First-principles data

crystal  symmetry  system  theory  remark  result  measured
GeSi5N8  R-3m  -3% biaxial strain in the (0001) plane  PBEsol  -  lattice parameter along the a axis 5.362 angstrom; lattice parameter c 13.72 angstrom; mass density 4.742 g/cm3; nearest-neighbor distance averaged over all atoms 1.784 angstrom; shortest center-to-vertex distance in the N coordination polyhedron 1.736 angstrom; largest N–ligand distance in the first coordination shell 1.925 angstrom  -
AgLaO$_6$SrTe  F$\bar{4}$3m  -  PBE  -  lattice parameter along the a axis 8.368 angstrom; mass density 6.324 g/cm3; nearest-neighbor distance averaged over all atoms 2.175 angstrom  -
Hf$_3$S$_5$Te  -  free-standing 2D crystal  PBE  -  lattice parameter along the a axis 3.703 angstrom; unit-cell edge length b 19.22 angstrom; nearest-neighbor distance averaged over all atoms 2.580 angstrom; thickness between the outermost atoms 3.402 angstrom  -
F$_6$PtZn  R$\bar{3}$  +1% strain applied along the [11$\bar{2}$0] axis  PBEsol  -  lattice parameter along the a axis 5.001 angstrom; lattice parameter c 13.67 angstrom; mass density 6.268 g/cm3; nearest-neighbor distance averaged over all atoms 1.952 angstrom; shortest center-to-vertex distance in the Zn coordination polyhedron 2.021 angstrom; largest Zn–ligand distance in the first coordination shell 2.023 angstrom  unstrained F6PtZn (LiSbF6 type, R-3): density = 6.31 g/cm³ (powder); unstrained F6PtZn (R-3): a = 4.98, c = 13.82 Å (diffraction)
MnCo  Pm-3m  -1.5% biaxial strain in the (111) plane  PBEsol  -  lattice parameter along the a axis 2.791 angstrom; mass density 8.703 g/cm3; nearest-neighbor distance averaged over all atoms 2.403 angstrom; shortest center-to-vertex distance in the Mn coordination polyhedron 2.403 angstrom; largest Mn–ligand distance in the first coordination shell 2.458 angstrom; strain component in the direction normal to (111) 1.035 %  -
CuInSSe  Pmm2  -1.5% uniaxial strain along [100]  PBEsol  -  lattice parameter along the a axis 3.932 angstrom; unit-cell edge length b 4.006 angstrom; lattice parameter c 5.663 angstrom; mass density 5.387 g/cm3; nearest-neighbor distance averaged over all atoms 2.367 angstrom; shortest center-to-vertex distance in the Se coordination polyhedron 2.411 angstrom  -
O$_4$TiV  Cmmm  -1% strain applied along the [010] axis  PBE  -  lattice parameter along the a axis 6.512 angstrom; unit-cell edge length b 6.512 angstrom; lattice parameter c 2.916 angstrom; mass density 4.373 g/cm3; nearest-neighbor distance averaged over all atoms 1.937 angstrom; shortest center-to-vertex distance in the Ti coordination polyhedron 1.949 angstrom  -
1T-PtS$_2$  -  -  rev-vdW-DF2  -  lattice parameter along the a axis 3.587 angstrom; lattice parameter c 4.882 angstrom; mass density 7.913 g/cm3; nearest-neighbor distance averaged over all atoms 2.404 angstrom; shortest center-to-vertex distance in the Pt coordination polyhedron 2.404 angstrom; largest Pt–ligand distance in the first coordination shell 2.404 angstrom  a = 3.55, c = 5.03 Å (CdI2 type (C6)), density = 7.66 g/cm³ (298 K)
ZrFe6Ge6  P6/mmm  -2.4% biaxial strain in the (11-20) plane  r2SCAN  -  lattice parameter along the a axis 4.991 angstrom; lattice parameter c 7.965 angstrom; mass density 8.181 g/cm3; nearest-neighbor distance averaged over all atoms 2.486 angstrom; shortest center-to-vertex distance in the Ge coordination polyhedron 2.451 angstrom; largest Ge–ligand distance in the first coordination shell 2.735 angstrom  unstrained ZrFe6Ge6 (P6/mmm): a = 5.053, c = 8.028 Å (300 K, powder neutron diffraction)
Eu3WC7  Cmcm  -  PBE+U  -  lattice parameter along the a axis 3.885 angstrom; unit-cell edge length b 13.39 angstrom; lattice parameter c 13.05 angstrom  -
CrMnO$_7$V$_2$  C2  -  PBEsol  -  lattice parameter along the a axis 6.162 angstrom; unit-cell edge length b 8.503 angstrom; lattice parameter c 5.011 angstrom; mass density 4.147 g/cm3; nearest-neighbor distance averaged over all atoms 1.798 angstrom; β angle of the conventional unit cell 101.9 degrees  -
Ge$_3$Si$_2$Sn  Imm2  +1% strain applied along the [001] axis  r2SCAN  -  lattice parameter along the a axis 4.035 angstrom; unit-cell edge length b 12.10 angstrom; lattice parameter c 5.794 angstrom; mass density 4.610 g/cm3; nearest-neighbor distance averaged over all atoms 2.436 angstrom; shortest center-to-vertex distance in the Sn coordination polyhedron 2.602 angstrom  -
Fe$_2$MnNi$_9$  P$\bar{3}$m1  -  PBEsol  -  lattice parameter along the a axis 4.943 angstrom; lattice parameter c 6.057 angstrom; mass density 9.003 g/cm3; nearest-neighbor distance averaged over all atoms 2.462 angstrom; shortest center-to-vertex distance in the Ni coordination polyhedron 2.458 angstrom; largest Ni–ligand distance in the first coordination shell 2.486 angstrom  -
HfO$_6$SnSr$_2$  P4/m  at 8 GPa  PBEsol  -  lattice parameter along the a axis 5.592 angstrom; lattice parameter c 4.092 angstrom; mass density 7.375 g/cm3; nearest-neighbor distance averaged over all atoms 2.134 angstrom; shortest center-to-vertex distance in the Sr coordination polyhedron 2.554 angstrom; largest Sr–ligand distance in the first coordination shell 2.796 angstrom  -
B$_3$Ga$_4$Ni$_3$O$_{15}$  P1  -  PBE+U  -  lattice parameter along the a axis 7.195 angstrom; unit-cell edge length b 7.227 angstrom; lattice parameter c 7.245 angstrom  -
FeO$_6$Sb$_2$Ti  Pmm2  -  PBEsol  not the ground state  lattice parameter along the a axis 3.612 angstrom; unit-cell edge length b 7.461 angstrom; lattice parameter c 4.826 angstrom; mass density 5.659 g/cm3; nearest-neighbor distance averaged over all atoms 1.923 angstrom  -